Simulation summary

According to DFT (PBEsol), CoNiCu4Al4 (Cm) (at 1.5 GPa) has an average volume per atom of 13 Å3/atom.

According to DFT (PBEsol), rhombohedral Pb4Se2SnTe3 (R3m, #160) (at 1 GPa) has an average volume per atom of 30 Å3/atom.

According to r2SCAN meta-GGA, monoclinic tantalum pentoxide (C2/m, #12) (-0.75% biaxial strain in the (010) plane) (remark: doubtful: it relaxed to a cell whose proportions differ from the given one's by over 8%) has an average volume per atom of 17 Å3/atom. Experiment gives unstrained Ta2O5 (Pmmm) a volume of 12.73 Å³/atom (diffraction).

According to PET-OMat-S (machine-learned potential), MgHg2ZnTe4 (Pmm2) (-1% uniaxial strain along [001]) has an average volume per atom of 34 Å3/atom.

According to EAM (force field), orthorhombic Co3Fe8Ni3Pt2 (Amm2, #38) (-1.6% biaxial strain in the (100) plane) has an average volume per atom of 11 Å3/atom.

At the DFT (PBEsol) level, Np3Te4 (I-43d) shows an average volume per atom of 27 Å3/atom. As measured, it has a volume of 29.71 Å³/atom (diffraction).

According to r2SCAN+D3(BJ), In4Sb2Se9 (Cm) has an average volume per atom of 26 Å3/atom.

At the DFT (PBEsol) level, orthorhombic C2V2Zr (Immm, #71) shows an average volume per atom of 12 Å3/atom.

According to r2SCAN meta-GGA, Mn6RuPd (Pm-3) (remark: not the ground state; doubtful) has an average volume per atom of 15 Å3/atom.

At the PET-OMAD-S (machine-learned potential) level, o-B3Ni4 shows an average volume per atom of 8 Å3/atom. In experiments on B3Ni4 (Pnma), the volume is 8.36 Å³/atom (diffraction).

According to MACE-MPA-0 (machine-learned potential), ScB12 (Fm-3m) has an average volume per atom of 8 Å3/atom. When it is measured, the volume is 7.80 Å³/atom (diffraction).

According to MACE-MPA-0 (machine-learned potential), trigonal IrO6RhSr (P-31c, #163) has an average volume per atom of 15 Å3/atom.

At the r2SCAN+rVV10 level, rhombohedral Pd2Te3 (R-3m, #166) shows an average volume per atom of 23 Å3/atom.

According to HSE12s, SrIn (Pm-3m) has an average volume per atom of 34 Å3/atom.

At the r2SCAN+D3(BJ)-ATM level, triclinic C8H26Al2N4 (P-1, #2) shows an average volume per atom of 8 Å3/atom.

According to r2SCAN meta-GGA, monoclinic AgGe2Te3 (C2/m, #12) (C2/m order) has an average volume per atom of 26 Å3/atom.

At the HSE06 hybrid DFT level, orthorhombic GeLa2SiZn6 (Amm2, #38) shows an average volume per atom of 19 Å3/atom.

According to HSE06 hybrid DFT, triclinic Br2CuFeI2 (P1, #1) (-1% biaxial strain in the (001) plane) has an average volume per atom of 36 Å3/atom.

At the DFT (PBEsol) level, monoclinic ordered Ta0.5Nb0.5C (C2/m, #12) (R-3m order) shows an average volume per atom of 11 Å3/atom.

According to r2SCAN meta-GGA, rhombohedral Hf4Mo3 (R-3m, #166) has an average volume per atom of 19 Å3/atom.

At the DFT (PBEsol) level, cubic F3GaNb (Pm-3m, #221) shows an average volume per atom of 15 Å3/atom.

At the rVV10 level, monoclinic Mo4STe9V (Cm, #8) shows an average volume per atom of 26 Å3/atom.

At the optPBE-vdW level, tetragonal Pd6RuZn (P4/mmm, #123) (remark: doubtful) shows an average volume per atom of 15 Å3/atom.

At the HSE06 hybrid DFT level, tetragonal BaLu2O5Pd (P4/mbm, #127) shows an average volume per atom of 13 Å3/atom.

According to rVV10, monoclinic As2FeNiZr4 (Pm, #6) has an average volume per atom of 18 Å3/atom.

According to PET-OMat-S (machine-learned potential), tetragonal Co2MoNi (P4/mmm, #123) has an average volume per atom of 12 Å3/atom.

At the r2SCAN+D3(BJ) level, monoclinic C10H8Br2Fe (P2_1, #4) shows an average volume per atom of 11 Å3/atom. As measured, it has a volume of 11.53 Å³/atom (100 K, diffraction).

According to DFT (PBEsol), Ti4MoRu3 (P4/mmm) has an average volume per atom of 14 Å3/atom.

At the SevenNet-0 (machine-learned potential) level, Mg3Y4Co2 (P2/m) (+1.5% uniaxial strain along [100]) shows an average volume per atom of 24 Å3/atom.

At the PET-OMat-S (machine-learned potential) level, orthorhombic ordered Hf0.5Zr0.5O2 (Pmmn, #59) shows an average volume per atom of 11 Å3/atom.

According to r2SCAN meta-GGA, tetragonal Hf4InPt4Sb2Tl (I-4, #82) has an average volume per atom of 21 Å3/atom.

At the DFT-LDA level, Na2BeGeAs2 (P3m1) shows an average volume per atom of 20 Å3/atom.